Calculated properties

Task: estimate the HSEsol result for orthorhombic LiGaSeS (I2₁2₁2₁, No. 24) ((001) biaxial strain, ε = +0.75%) (remark: without LO-TO splitting).
Answer: top zone-centre optical mode 366 cm^-1

Q: What does DD-r2SCANH give for scheelite-type ScVO4 (I41/a) (+1.5% biaxial strain in the (001) plane, other dimensions held)?
A: The theoretical bandgap energy is 4.36 eV.
Experimentally, unstrained ScVO4 (I41/amd) has an optical gap of 3.49 eV (77 K, lowest band of the luminescence excitation spectrum).

Q: What does SevenNet-0+D3(BJ) (machine-learned potential) give for BeS (P-3m1) (-3% biaxial strain in the (0001) plane)?
A: The average volume per atom is 15.1 Å^3/atom.

Q: What does r2SCAN+D3(BJ)-ATM give for cubic Sr₂AlNbO₆ (strontium aluminum niobate) (Fm-3m, No. 225) (remark: without LO-TO splitting)?
A: The top zone-centre optical mode is 856 cm^-1.

Task: estimate the DFT (r2SCAN) result for monoclinic BiO₂ (dibismuth tetroxide) (C2/c, No. 15) (+1% [001] uniaxial strain).
Answer: distance from oxygen to the furthest atom in its first coordination sphere 2.321 Å and strain averaged over the two transverse directions -0.141 %

Q: What does DFT (r2SCAN) give for orthorhombic MgO₂ (magnesium dioxide) (Pnnm, No. 58)?
A: The maximum zone-centre phonon frequency ω_max of the modelled cell is 929.8 cm^-1.

Task: estimate the DFT (r2SCAN) result for tetragonal FePb₂ (I4/mcm, No. 140).
Answer: bulk modulus B 59 GPa

Task: estimate the r2SCAN+D3(BJ) result for orthorhombic CuZnVO₄ (Cmcm, No. 63).
Answer: direction-averaged optical dielectric constant 6.171 and mean long-wavelength refractive index 2.484

Task: estimate the DFT (PBEsol) result for CaCuAg (Imma) (remark: without LO-TO splitting).
Answer: top zone-centre optical mode 209 cm^-1

Q: What does r2SCAN+SOC give for tetragonal Au₄Al₂Sn₃BiSb₂ (I-42m, No. 121) (in the unit cell of Au₄In₂Sn₃BiSb₂)?
A: The theoretical bandgap energy is 0.00 eV.

Q: What does AM05 give for CaBi2ZrO6 (R3) (at 6 GPa)?
A: The theoretical direct band gap is 3.271 eV.

Q: What does PET-OMAD-S (machine-learned potential) give for tetragonal NaGaSi (P4/nmm, No. 129)?
A: The ΔH_f is -0.04 eV atom⁻¹.

Task: estimate the DFT (r2SCAN) result for hexagonal PdNiP (P-62m, No. 189) (in the unit cell of FeNiP).
Answer: lowest optical-branch frequency at the BZ center (negative for an imaginary mode) 130.1 cm^-1

Task: estimate the hybrid DFT (HSE06) result for rhombohedral La₂Ru₃Pt (R-3m, No. 166).
Answer: N(E) within ~0.2 eV of E_F 0.387 states/eV per atom

Task: estimate the rVV10 result for Ga2AlTe3 (C2/m) (remark: without LO-TO splitting).
Answer: top zone-centre optical mode 354 cm^-1

Task: estimate the DFT (r2SCAN) result for monoclinic Cu₅Sn (C2/m, No. 12).
Answer: average volume per atom 13.2 Å^3/atom

Task: estimate the HSE12 result for C11b Cr₂Al (-2% [100] uniaxial strain).
Answer: average volume per atom 12.0 Å^3/atom

Q: What does PET-OMAD-S (machine-learned potential) give for cubic Pd₆SnPb (Fm-3m, No. 225)?
A: The shear modulus (VRH average) is 56.58 GPa, the VRH-averaged elastic modulus E is 151.2 GPa, the maximum zone-centre phonon frequency ω_max of the modelled cell is 193.7 cm^-1, the enthalpy of mixing ΔH_mix from the Pm-3m end members Pd₃Pb and Pd₃Sn is 4.570 meV/atom, the Voigt-Reuss-Hill Poisson ratio ν_VRH is 0.336 and the speed of sound (longitudinal, polycrystalline) is 4.289 km/s.

Task: estimate the MACE-MPA-0 (machine-learned potential) result for Ir2GaAl (P4/mmm).
Answer: ΔH_f -0.68 eV atom⁻¹

Task: estimate the WC result for orthorhombic HfWNb₂C₄ (Pmmm, No. 47).
Answer: N(E) within ~0.2 eV of E_F 0.337 states/eV per atom

Q: What does DFT (PBEsol) give for orthorhombic PbHgSn₂Se₄ (Pmmm, No. 47)?
A: The Debye temperature from elastic constants is 189.7 K.

Task: estimate the DFT (r2SCAN) result for tetragonal HfAgZnIn (P4mm, No. 99) (remark: without LO-TO splitting).
Answer: top zone-centre optical mode 178 cm^-1

Task: estimate the r2SCAN0 result for rhombohedral Al₂NP (R3m, No. 160).
Answer: average volume per atom 14.8 Å^3/atom

Task: estimate the MACE-MPA-0+D3(BJ) (machine-learned potential) result for trigonal HfZr₂S₂Se₄ (P3m1, No. 156) (remark: without LO-TO splitting).
Answer: top zone-centre optical mode 308 cm^-1